HSE06@PBE gives ZrSi5N8 (R-3m) a calculated minimum direct band gap of 3.063 eV. DFT-r2SCAN predicts that NaAgSe (#129) ((001) in-plane biaxial strain of -1.5%) has a calculated minimum direct band gap of 0.559 eV. PBE+D3(BJ) predicts that InS (P63/mmc) has a calculated minimum direct band gap of 0.812 eV. When InS (Pnnm) is measured, the smallest direct gap is 2.44 eV (single crystal, 300 K, optical measurements). DFT (LDA) predicts that ZrTiI8 (#5) ((100) in-plane biaxial strain of -0.5%) has a calculated minimum direct band gap of 1.067 eV. DFT-PBEsol predicts that Li2CaSiO4 (lithium calcium silicate) (#152) (at the lattice parameters of Li2SrSiO4) has a calculated minimum direct band gap of 4.814 eV. HSEsol gives SrAl2ZrO6 (#44) a calculated minimum direct band gap of 5.054 eV. HSE06@PBE gives BaAl2HfO6 (#155) a calculated minimum direct band gap of 5.058 eV. HSEsol predicts that Sn3SiO8 (#47) ((010) in-plane biaxial strain of -1%) has a calculated minimum direct band gap of 2.694 eV. DFT-PBE predicts that CaF2 (Fm-3m) (+0.5% biaxial strain in the (111) plane) has a calculated minimum direct band gap of 7.984 eV. As measured, unstrained CaF2 (Fm-3m) has a smallest direct gap of 12.1 eV (far-UV reflectance). r2SCAN+SOC gives a free-standing 2D crystal of WSSe (-2% equibiaxial in-plane strain) a calculated minimum direct band gap of 1.829 eV. rSCAN predicts that WMo3S8 (#44) ((010) in-plane biaxial strain of +2%) has a calculated minimum direct band gap of 1.318 eV. HSE06@PBE gives Mg2ZnO3 (#164) a calculated minimum direct band gap of 5.083 eV. DFT-HSE06 gives Sr2ZnWO6 (P21/c) a calculated minimum direct band gap of 4.706 eV. DFT (LDA) gives GaSc3N4 (#187) a calculated minimum direct band gap of 1.150 eV. HSE06@PBE gives InAlSb2 (#160) (at a pressure of 8 GPa) a calculated minimum direct band gap of 1.702 eV. DFT-PBEsol gives InYAlN3 (#8) a calculated minimum direct band gap of 1.201 eV. DFT-PBEsol predicts that Sr3O2Se (P-3m1) has a calculated minimum direct band gap of 1.833 eV. DFT-HSE06 predicts that Mg2TiSiO6 (#146) has a calculated minimum direct band gap of 5.115 eV. WC gives PbSrSn2O6 (#123) a calculated minimum direct band gap of 1.788 eV. GW (G₀W₀@PBEsol) gives ScTaO4 (Cmmm) (on the lattice of AlTaO4) a calculated minimum direct band gap of 4.304 eV. HSE06@PBE predicts that MgPb4S3Se2 (Cm) has a calculated minimum direct band gap of 1.490 eV. LAK predicts that PbSb2Te4 (#166) ((0001) in-plane biaxial strain of +4.5%) has a calculated minimum direct band gap of 0.288 eV. GW (G₀W₀@LDA) predicts that HfNF (F-43m) (-3.6% uniaxial strain along [111]) (remark: doubtful: the step to a band edge, which was taken from another method's bands, may not hold here) has a calculated minimum direct band gap of 5.611 eV. MS2 gives 2H-SiGe (at a pressure of 2 GPa) a calculated minimum direct band gap of 1.091 eV.